{"compound": "Ni8PtMn3", "space_group": "P4/mmm", "system": "+3.6% biaxial strain in the (001) plane", "method": "GGA-PBE", "volume [Å³ per atom]": 12.2}
{"compound": "FeLi2O3", "space_group": "Cmc2_1", "method": "GGA-PBEsol", "volume [Å³ per atom]": 10.6}
{"compound": "ordered Mg0.25Zn0.75O", "space_group": "P3m1", "method": "GGA-PBE", "calculated smallest direct gap [eV]": 1.275, "expt.": "Mg0.25Zn0.75O (alloy, wurtzite, P63mc): band gap = 3.8 eV (film, 300 K, optical absorption)"}
{"compound": "MoSSe", "space_group": "P-6m2", "method": "DFT-LDA", "remark": "doubtful", "electron effective mass [electron masses]": 0.64}
{"compound": "Sc4YN5", "space_group": "I4/mmm", "system": "+0.5% uniaxial strain along [001]", "method": "PET-OMat-S (machine-learned potential)", "energy relative to the unstrained cell [meV/atom]": 0.283, "uniaxial stress, positive in tension [GPa]": 1.513}
{"compound": "VBiSe4", "space_group": "P2_1/m", "system": "started as P21/m", "method": "DFT-LDA", "formation energy [eV per atom]": -0.24}
{"compound": "Al3As2Sb", "space_group": "Imm2", "system": "-2% biaxial strain in the (001) plane", "method": "GGA-PBEsol", "energy relative to the unstrained cell [meV/atom]": 6.352, "mean in-plane stress, positive in tension [GPa]": -2.062}
{"compound": "zinc-blende GaN", "space_group": "F-43m", "system": "+0.5% uniaxial strain along [111]", "method": "GGA-PBEsol", "volume [Å³ per atom]": 11.4, "expt.": "unstrained GaN (P63mc): volume = 11.52 Å³/atom (diffraction)"}
{"compound": "InGaO3", "space_group": "P6_3/mmc", "system": "on the lattice of ScInO3", "method": "GGA-PBE", "electron effective mass [electron masses]": 0.12}
{"compound": "RuNi2Co", "space_group": "P3m1", "method": "GGA-PBEsol", "Drude plasma energy (along c) [eV]": 4.734, "resistivity times mean free path, ρλ (mean over directions) [10⁻¹⁶ Ω m²]": 6.101, "resistivity times mean free path, ρλ (in the basal plane) [10⁻¹⁶ Ω m²]": 5.364, "resistivity times mean free path, ρλ (along c) [10⁻¹⁶ Ω m²]": 8.411}
{"compound": "rutile SnO2", "space_group": "P42/mnm", "method": "rigid-ion Morse (force field)", "bulk modulus [GPa]": 214, "expt.": "bulk modulus = 203 GPa (polycrystal, ultrasonic)"}
{"compound": "AgBiNH", "space_group": "R3m", "method": "vdW-DF", "formation energy [eV per atom]": 0.56}
{"compound": "Sn3As2", "space_group": "Pn-3m", "method": "HSE03", "calculated band gap [eV]": 0.00}
{"compound": "VBiO4", "space_group": "Cmmm", "method": "mBJ", "hole mass (harmonic mean over directions) [m_e]": 0.242}
{"compound": "CrHfN", "space_group": "Cmmm", "system": "+3.38% shear strain between [100] and [001]", "method": "GGA-PBE", "density of states within about 0.2 eV of the Fermi level [states/eV per atom]": 0.826, "spin polarisation near the Fermi level [%]": 9.72, "largest spin moment on one atom [μB]": 0.752, "energy relative to the unstrained cell [meV/atom]": 4.851, "shear stress [GPa]": 3.665}
{"compound": "HgZnSTe", "space_group": "R3m", "method": "PET-OMAD-S (machine-learned potential)", "shear modulus (Hill average) [GPa]": 18.72, "Young's modulus (Hill average) [GPa]": 50.22, "elastic constant C11 [GPa]": 84.73, "elastic constant C12 [GPa]": 38.42, "elastic constant C13 [GPa]": 34.05, "elastic constant C33 [GPa]": 92.10}